DFT results

Crystal & Symmetry & System & measured & Functional & Remark & IP [eV] \\
\hline
CdPbSn$_{2}$Cl$_{8}$ & - & atomically thin sheet & - & HSE06@PBE & - & 7.48 \\
Ge (germanium) & - & (0 0 1) slab, d$_{slab}$ = 10.1 Å, hydrogen termination & - & rSCAN & - & 4.97 \\
Pb$_{6}$S$_{5}$Se & P-3m1 & (10-10) slab, slab thickness = 10.9 Å & - & DFT-PBEsol & - & 4.84 \\
Mg$_{6}$SiGe$_{2}$ & Immm & (0 0 1) slab, slab thickness = 13.5 Å & - & DFT-PBEsol & - & 3.92 \\
2H-zinc monoselenide & - & (10-10) slab, slab thickness = 13.8 Å & ZnSe (phase not stated): ionisation energy 6.82 eV (photothreshold) & PBEsol+D3(BJ) & - & 5.67 \\
chalcopyrite InGaP$_{2}$ & - & (1 1 0) slab, slab thickness = 4.0 Å & - & DFT-PBEsol & - & 5.51 \\
Li$_{2}$AgAlN$_{2}$ & Pmn2$_{1}$ & (1 0 0) slab, slab thickness = 8.0 Å & - & DFT (LDA) & doubtful: the cells may differ in a second way, such as a distortion that only some of them made, so their differences needn't come from the stated change & 3.65 \\
zincblende SiGe & F-43m & (1 1 0) slab, d$_{slab}$ = 7.8 Å, hydrogen termination & - & rSCAN & - & 4.77 \\
ZrTiO4 & Pmn21 & (100) surface, 7.8 Å film & - & DFT-PBEsol & - & 7.38 \\
MnBi2Te4 & R-3m & sheet, 2 layers & - & SCAN & - & 4.61 \\
GdH$_{3}$O$_{3}$ & P6$_{3}$/m & (0001) slab, slab thickness = 9.1 Å & - & DFT-PBE & - & 5.28 \\
CrTaO4 & I41md & (110) surface, 9.3 Å film & - & DFT-PBE & - & 6.18 \\
Sb2Se3 & Pnma & sheet, 4 layers & Sb2Se3 (orthorhombic, Pbnm setting, Pnma): ionisation energy 5.13 eV ((100) face, XPS valence band edge and secondary electron cut-off) & r2SCAN+rVV10 & - & 5.17 \\
BeGeAs$_{2}$ & R3m & (11-20) slab, slab thickness = 3.8 Å & - & PW91 & - & 5.34 \\
InGaS$_{3}$ & R32 & (10-10) slab, slab thickness = 7.4 Å & - & PBE+D4 & - & 6.15 \\
Sn$_{3}$ZnO$_{4}$ & Pmm2 & atomically thin sheet, thickness 1 layer & - & HSE06@PBE & doubtful & 5.58 \\